Simulation summary

Within HSE06@PBE, Ca2Mg4AsBi3 in No. 8 is found to have a calculated lowest direct bandgap of 1.010 eV. Within MACE-MPA-0 (machine-learned potential), GaSe in No. 140 (+2.4% [110] uniaxial strain) is found to have a mean atomic volume of 24.7 Å3/atom. In experiments on unstrained GaSe (P63/mmc), the volume is 24.13 Å³/atom (diffraction).